Calculated properties

Crystal & Space group & System & Method & Result & experimental value \\
\hline
rhombohedral Ba$_{4}$Cu$_{3}$SbO$_{12}$ & R$\bar{3}$m & - & r2SCAN meta-GGA & largest atomic magnetic moment 0.96 μB; magnetization 0.00 T; ferromagnetic stabilization energy relative to the lowest competing magnetic order -72.3 meV per magnetic atom & - \\
monoclinic Ba$_{2}$LaTaO$_{6}$ & P2$_{1}$/c & - & HSE06 hybrid DFT & net spin moment 0.0 μ_B/atom & - \\
orthorhombic CuSiB$_{6}$ & Pbca & - & HSEsol & heat of formation 0.0 eV per atom & - \\
Cs2NaBiBr6 & Fm-3m & - & G0W0 from r²SCAN (with r²SCAN's spin-orbit coupling added) & calculated spin-orbit-corrected G0W0 minimum direct gap 4.64 eV; calculated difference between the direct and fundamental band gaps (G0W0+SOC) 0.27 eV & - \\
orthorhombic zinc metasilicate & Cmme & temperature: 1200 & PET-MAD corrected by r²SCAN, by classical dynamics at 300 K & linear expansion coefficient α at room temperature from MD with a DFT-corrected force field -5.3 ppm/°C & - \\
BaPd4Ge4 & I422 & compare: mixture & DFT-LDA & calculated LDA band gap 0.00 eV & - \\
monoclinic La$_{2}$Ti$_{2}$Ge$_{2}$O$_{11}$ & C2/m & - & r2SCAN meta-GGA & net spin moment 0.0 μ_B/atom & - \\
hexagonal CoNb$_{3}$S$_{6}$ & P6$_{3}$22 & - & r2SCAN meta-GGA & heat of formation -1.2 eV per atom & - \\
monoclinic Mn$_{3}$In$_{2}$O$_{8}$ & C2 & - & DFT (PBE) & volume 12 Å3/atom & - \\
rhombohedral MgZnPt$_{2}$O$_{6}$ & R3 & - & r2SCAN meta-GGA & volume 11 Å3/atom & - \\
cubic lithium bismuthide & - & - & DFT (PBE) & volume 19 Å3/atom & - \\
rhombohedral Gd$_{3}$CHSe$_{2}$ & R3m & - & DFT (PBE) & heat of formation -1.2 eV per atom & - \\
Mg3MnTe4 & Amm2 & - & r²SCAN+rVV10 & volume 34 Å3/atom & - \\
trigonal ThHf$_{2}$O$_{6}$ & P321 & - & r²SCAN+rVV10 & volume 12 Å3/atom & - \\
hexagonal EuMoN$_{2}$ & P6$_{3}$/mmc & - & DFT (PBE) & net spin moment 1.7 μ_B/atom & - \\
rhombohedral NaAgCl$_{2}$ & R$\bar{3}$m & - & r2SCAN meta-GGA & volume 22 Å3/atom & - \\
trigonal SrMnIrO$_{6}$ & P$\bar{3}$1c & transition: Néel & r²SCAN linear response, Monte Carlo & Néel point calculated by the linear-response method 202 K & - \\
U2Mn3Si & P63/mmc & - & r2SCAN meta-GGA & net spin moment 0.4 μ_B/atom & - \\
tetragonal U$_{3}$GeN$_{4}$ & P4/mmm & - & r2SCAN meta-GGA & volume 16 Å3/atom & - \\
YCu5S4 & P2/c & - & DFT (PBE) & ρ$_{calc}$ 5.17 g/cm3; E$_{compound}$ − E$_{competing}$ phases 20 meV atom⁻¹; cohesive energy E$_{c}$ 4.03 eV per atom & - \\
orthorhombic Pd$_{2}$Ga & Pnma & - & DFT (PBE) & heat of formation -0.6 eV per atom & formation enthalpy -193.2 kJ/mol (powder, direct synthesis calorimetry) \\
rhombohedral KCrTe$_{2}$ & R$\bar{3}$m & - & r2SCAN meta-GGA & ρ$_{calc}$ 4.85 g/cm3; cohesive energy E$_{c}$ 3.03 eV per atom & - \\
cubic potassium thioarsenate & I$\bar{4}$3m & - & a fit to the RPA's screening (on r²SCAN's bands) & screening parameter μ 1.21 Å⁻¹ & - \\
tetragonal MgCoGe & P4/nmm & no spin & r2SCAN meta-GGA & volume 15 Å3/atom & - \\